With r2SCAN+D4, we obtain for Li₆Ir₇Te₁₄ (P3̄m1) a net magnetic moment of 0.00 μB per atom.
Calculations on Cu₂Ti₅O₁₁ (P1̄) with DFT-HSE06 yield a calculated band gap of 2.31 eV.
Calculations on NaNi₃₄Zn₂₃GaGe₅ (Cmmm) with DFT-r2SCAN yield a shear modulus of 69 GPa and a Young's modulus of 182 GPa.
Calculations on Hg₃CdSe₄ (Pmn2₁) with r2SCAN+rVV10 yield a shear modulus of 12 GPa and a Young's modulus of 35 GPa.
Calculations on AlGeTe (R3̄m) with vdW-DF3-opt2 yield a formation energy of -0.28 eV per atom.
Calculations on La2Pd (Fd-3m) with DFT-r2SCAN yield a bulk modulus of 47 GPa.
With DFT-r2SCAN, we obtain for Ta₂Mo₂C₃ (C2/m) a formation energy of -0.41 eV per atom.
Calculations on Ti2MnOs3 (P-3m1) with DFT-r2SCAN yield a volume of 14.3 Å³ per atom.
With DFT-r2SCAN, we obtain for the (001) facet of FeRh (P4/nmm) a work function of 4.27 eV.
Calculations on the (001) facet of Ni₂Pt (P2/m) (slab: large) with RPBE yield an adsorption energy of H by RPBE of -0.18 eV, an adsorption energy of O by RPBE of 1.17 eV and an adsorption energy of H less that of O by RPBE of -1.35 eV.
With DFT-r2SCAN, we obtain for ScNiGe₃ (Cmmm) a net magnetic moment of 0.00 μB per atom.
With DFT-r2SCAN, we obtain for Ta2Au2N (P-3m1) a density of 16.72 g/cm³, an energy above competing phases of 126 meV/atom, a cohesive energy of 5.96 eV/atom and a states at Fermi level of 0.36 per eV per atom.
With DFT-r2SCAN, we obtain for Zr7C3Se6 (C2/m) a bulk modulus of 109 GPa.
With DFT-HSE06, we obtain for Sr₃ScAlN₄ (Pnna) a calculated band gap of 2.67 eV.
With r2SCAN+rVV10, we obtain for Ba₃B₁₄ (P4/mmm) a formation energy of -0.47 eV per atom.
Calculations on Zr on As's site in InAsTe3 (P21/m) with a hydrogen-like model (on r2SCAN+rVV10's band mass) (remark: a hydrogen-like estimate) yield a defect's deepest level by HSE06, from the nearer band edge of 0.00 eV and a Zr's donor level below the conduction-band bottom, by HSE06 of 0.00 eV.
Experiment gives FeNi3 (Pm-3m) a saturation moment per atom of 1.183 μB (magnetic induction). Calculations on FeNi₃ (I4/mmm) with DFT-r2SCAN yield a net magnetic moment of 1.27 μB per atom.
With r2SCAN+U, we obtain for Co₈OsO₄(SO₄)₇ (Cmm2) (remark: the magnetic order is undecided) a net magnetic moment of 0.21 μB per atom.
Calculations on TlCuZn₇Be₇S₁₆ (Cm) with DFT-r2SCAN yield a shear modulus of 42 GPa and a Young's modulus of 108 GPa.
With r2SCAN+rVV10, we obtain for the (112̄0) facet of LiPtSc₆I₁₂ (R3̄) an ionization potential of 4.56 eV.
Calculations on CuAl₂O₃(OH) (Cm) with DFT-HSE06 yield a calculated band gap of 3.60 eV.
With DFT-r2SCAN, we obtain for Cs2CeO3 (Cmc21) a net magnetic moment of 0.00 μB per atom.
With r2SCAN+rVV10, we obtain for W₂Se₃S (P6₃/mmc) a net magnetic moment of 0.00 μB per atom.
With DFT-r2SCAN, we obtain for Nd₂Ir₂O₇ (Fd3̄m) a volume of 12.8 Å³ per atom.